ZnSnSb2 (zinc tin antimonide) (#115) by LDA => calculated band gap 0.00 eV; vs expt.: ZnSnSb2 (I-42d): band gap = 0.4 eV
MgZn2N2 (magnesium zinc nitride) (#164), (0001)-plane biaxial strain: +1% by HSE06 => calculated band gap 1.47 eV
Cl3FPRb (#1), lattice fixed to that of RbAsCl3F by PBEsol => calculated band gap 3.63 eV
La-Hf-Au-Ga compound LaHfAu2Ga2 (#187) by HSE03 => calculated band gap 0.00 eV
GaAl2B2As5 (Imm2) by HSE06 => calculated band gap 1.11 eV
Ru-Cu-Zn compound RuCuZn (#129), lattice fixed to that of RuCuAl by HSE06 => calculated band gap 0.00 eV
Na2LiSbSe4 (I-4) by r²SCAN => calculated band gap 1.87 eV
InAlSe3 (indium aluminum selenide) (#12), at 6 GPa by LDA => calculated band gap 0.28 eV
rhombohedral Sb2Te3, +1.6% strain applied along the [1-100] axis by HSE06+D3(BJ) (remark: doubtful: the gap is so narrow that the bands may be crossed or inverted) => calculated band gap 0.05 eV; vs expt.: unstrained Sb2Te3 (rhombohedral, R-3m): band gap = 0.3 eV
TiIrBi (F-43m) by WC => calculated band gap 0.67 eV
GaInMg4N8Sb2 (#6) by HSE06 => calculated band gap 2.42 eV
As4S5 (P21) by DD-RSH-CAM => calculated band gap 2.92 eV
ScY3Ag2 (P4/mmm), on the lattice of LaY3Ag2 by HSE06 => calculated band gap 0.00 eV
AsScSe3 (#11) by HSE06 => calculated band gap 1.17 eV
Ba2CuO4 (barium copper oxide) (#139) by vdW-DF3-opt2 => calculated band gap 0.00 eV
Sc2InAl3N6 (scandium indium aluminum nitride) (#6) by DD-RSH-CAM => calculated band gap 3.14 eV